Calculated properties

R-3m YOF (0001)/Fd-3m Si (111) heterojunction
functional: r²SCAN+rVV10 with HSE06 band edges
remark: this method missed its lab check
valence offset (film less substrate): -2.18 eV
conduction offset (film less substrate): 3.36 eV

CrPt₆Ti (#123)
functional: r²SCAN + SOC
magnetic anisotropy constant: 0.24 MJ/m³
magnetic anisotropy energy: 0.18 meV per magnetic atom
magnetic anisotropy field: 1.8 T
magnetic hardness parameter: 1.68
bound on the energy product: 21 kJ/m³

Mn₃Rh₄Si (#139)
functional: r²SCAN + SOC
magnetic anisotropy constant: 0.55 MJ/m³
magnetic anisotropy energy: 0.12 meV per magnetic atom
magnetic anisotropy field: 0.96 T
magnetic hardness parameter: 0.58
bound on the energy product: 409 kJ/m³

H₄LaNO₈S₂ (#11), free carriers (electrons)
functional: HSE06 + SOC
Seebeck coefficient at 900 K (doping 1e+21 per cm³): -194 μV/K

IrZnZr (#63), 193Ir nuclear gamma resonance (NGR) spectrum
functional: r²SCAN
quadrupole splitting (Ir): 0.36 mm/s
field gradient Vzz (Ir): 2.34 ×10²¹ V/m²
field gradient's asymmetry (Ir): 0.09

AuBi₈Ir₃ (#148), 197Au nuclear gamma resonance (NGR) spectrum
functional: r²SCAN+rVV10
quadrupole splitting (Au): 1.62 mm/s
field gradient Vzz (Au): 15.2 ×10²¹ V/m²
field gradient's asymmetry (Au): 0.00

Ag₂AuBr₆Li (#1), 197Au nuclear gamma resonance (NGR) spectrum
functional: r²SCAN+rVV10
quadrupole splitting (Au): -0.59 mm/s
field gradient Vzz (Au): -5.26 ×10²¹ V/m²
field gradient's asymmetry (Au): 0.58

naldrettite (Pd₂Sb)
functional: HSE06 + SOC
undoped Seebeck coefficient (300 K): -3 μV/K
undoped Seebeck coefficient (600 K): -1 μV/K

CuNb3O8 (P21/c), interstitial Cu, in the growth that favours it most
functional: r²SCAN with HSE06 band edges
remark: further charges may be stable
formation energy with Fermi level at valence band top (charge +1): 0.66 eV

Ba₂O₆TeZn (#166)
functional: GW (G0W0@r²SCAN)
calculated band gap with spin-orbit coupling: 4.47 eV
observed: band gap 3.52 eV (12-layer polytype, powder, UV-visible absorption)

Au₂MgMn (#123), 197Au nuclear gamma resonance (NGR) spectrum
functional: r²SCAN
quadrupole splitting (Au): -1.03 mm/s
field gradient Vzz (Au): -9.27 ×10²¹ V/m²
field gradient's asymmetry (Au): 0.52

film of In (101) on LiF (001) (rock salt structure)
functional: r²SCAN+rVV10
spacing: 3.22 Å

PtRuV₂ (#12)
functional: r²SCAN + SOC
magnetic anisotropy constant: 0.065 MJ/m³
magnetic anisotropy energy: 0.011 meV per magnetic atom

B₃Ca₄GdO₁₀ (#8)
functional: r²SCAN + SOC
magnetic anisotropy constant: 0.062 MJ/m³
magnetic anisotropy energy: 0.087 meV per magnetic atom

CaCo₂Ge₂Mg (#164)
functional: r²SCAN + SOC
orbital moments (spins along [−0.12 −0.23 1], Co): 0.065 μB

chalcostibite CuS₂Sb
functional: revTPSS
calculated least direct gap: 0.93 eV
observed: smallest direct gap 1.6 eV (300 K, optical absorption)

BBaO₄Sb (#62), Ba_Sb defect
functional: r²SCAN with HSE06 band edges
transition level above valence band (+3/-1): 1.50 eV
transition level below conduction band (+3/-1): 3.33 eV

ClNNp (#166)
functional: r²SCAN+rVV10
mean Bader charge (Np): 2.18 e
mean Bader charge (N): -1.51 e
mean Bader charge (Cl): -0.67 e

AgCoLa₂ (#38)
functional: r²SCAN
Neel temperature: 424 K
mean field temperature: 513 K
Curie Weiss temperature: 35 K
magnon bandwidth: 257 meV
fastest magnon speed: 97 km/s
slowest magnon speed: 62 km/s

Au₂CrPd₅ (#139)
functional: r²SCAN
field gradient Vzz (Au): 9.49 ×10²¹ V/m²
field gradient's asymmetry (Au): 0.24

LaCu7O12 (Im-3), at 300 K
functional: r²SCAN
frequency below which heat is carried (50%): 66 cm-1
frequency below which heat is carried (90%): 200 cm-1

AlPtTa (#107)
functional: r²SCAN
field gradient Vzz (Pt): -5.58 ×10²¹ V/m²
field gradient's asymmetry (Pt): 0.00

GaIr₃Zr₂ (#194), 193Ir nuclear gamma resonance (NGR) spectrum
functional: r²SCAN
quadrupole splitting (Ir): -3.47 mm/s
field gradient Vzz (Ir): -21.9 ×10²¹ V/m²
field gradient's asymmetry (Ir): 0.40

Mg2Ir2Si3 (C2/m), 193Ir Mössbauer spectrum
functional: r²SCAN
quadrupole splitting (Ir): -1.74 mm/s
field gradient Vzz (Ir): -10.6 ×10²¹ V/m²
field gradient's asymmetry (Ir): 0.62